Computed values

Q: What does r²SCAN give for XA-type Fe<sub>2</sub>CoSi (+3% (001) biaxial strain)?
A: The V/N is 11.1 Å3/atom.

Q: What does GGA-PBEsol give for ordered MgTe<sub>0.5</sub>S<sub>2.5</sub> in C2/c, no. 15?
A: The V/N is 21.4 Å3/atom.

Task: estimate the r²SCAN result for Mn<sub>4</sub>NiAl<sub>5</sub> in P4/mmm, no. 123 (-1% (100) biaxial strain).
Answer: V/N 12.9 Å3/atom

Task: estimate the PET-OMat-S (machine-learned potential) result for Rb<sub>4</sub>NiO<sub>4</sub> in C2/m, no. 12.
Answer: V/N 21.6 Å3/atom

Q: What does Stillinger-Weber (force field) give for Zn3S2Se in P63mc (at 4 GPa)?
A: The V/N is 20.0 Å3/atom.

Task: estimate the r2SCAN0 result for Mg3Hg3Se4Te2 in P3m1.
Answer: V/N 29.5 Å3/atom

Task: estimate the GFN1-xTB (tight binding) result for Ga<sub>2</sub>Al<sub>2</sub>NP<sub>3</sub> in Cm, no. 8 (-1% (100) biaxial strain).
Answer: V/N 19.2 Å3/atom

Task: estimate the PET-OMat-S (machine-learned potential) result for AgInSn in F-43m, no. 216.
Answer: V/N 27.0 Å3/atom

Q: What does EAM (force field) give for CoNi<sub>4</sub> in I4/m, no. 87?
A: The V/N is 10.9 Å3/atom.

Task: estimate the PET-OMat-S (machine-learned potential) result for ordered VSi<sub>0.5</sub>Ge<sub>0.5</sub> in Pmc2<sub>1</sub>, no. 26.
Answer: V/N 13.9 Å3/atom

Task: estimate the GGA-PBEsol result for Zr3InN2 in P63/mmc (at 4 GPa).
Answer: V/N 14.9 Å3/atom

Q: What does MACE-MPA-0 (machine-learned potential) give for Co<sub>6</sub>PtNi in Pmm2, no. 25?
A: The V/N is 11.6 Å3/atom.

Q: What does HSE give for CuAuAl<sub>2</sub>Te<sub>4</sub> in I-4, no. 82 (at 2 GPa)?
A: The V/N is 27.8 Å3/atom.

Q: What does rVV10 give for C<sub>18</sub>H<sub>10</sub>F<sub>2</sub>N<sub>2</sub>S<sub>4</sub> in P-1, no. 2?
A: The V/N is 11.2 Å3/atom.

Q: What does PET-MAD-S 1.6 (machine-learned potential) give for TaRh in Pnma, no. 62?
A: The V/N is 15.8 Å3/atom.

Task: estimate the r2SCAN+D3(BJ) result for NbW<sub>3</sub>Se<sub>6</sub>Te<sub>2</sub> in P-6m2, no. 187 (-0.8% [1-100] uniaxial strain).
Answer: V/N 21.9 Å3/atom

Experimentally, SiC (P3m1) at ambient pressure has a volume of 10.33 Å³/atom (diffraction).
Task: estimate the GGA-PBEsol result for 21R-SiC (at 4 GPa).
Answer: V/N 10.2 Å3/atom

Task: estimate the HSE result for HfPd in P4/nmm, no. 129 (-3% (110) biaxial strain).
Answer: V/N 17.6 Å3/atom

Task: estimate the r²SCAN result for Ga<sub>3</sub>BN<sub>3</sub>Sb in Cm, no. 8 (at 9 GPa).
Answer: V/N 13.0 Å3/atom

Q: What does LDA give for BaSrMgH<sub>6</sub> in P3m1, no. 156?
A: The V/N is 12.3 Å3/atom.

Task: estimate the r2SCAN+D3(BJ) result for Sn<sub>2</sub>TiS<sub>4</sub>Se<sub>2</sub> in P3m1, no. 156.
Answer: V/N 22.8 Å3/atom

In the lab, GaInO3 (P63/mmc) shows a volume of 11.42 Å³/atom (diffraction).
Q: What does LDA give for GaInO<sub>3</sub> in R3m, no. 160?
A: The V/N is 11.7 Å3/atom.

As measured, C10H6N2O4 (P-1) has a volume of 10.78 Å³/atom (diffraction).
Task: estimate the optPBE-vdW result for C<sub>10</sub>H<sub>6</sub>N<sub>2</sub>O<sub>4</sub> in P-1, no. 2.
Answer: V/N 10.3 Å3/atom

Measurements on YGa2 (P6/mmm) find a volume of 21.05 Å³/atom (diffraction).
Task: estimate the r²SCAN result for YGa2 in I41/amd.
Answer: V/N 20.9 Å3/atom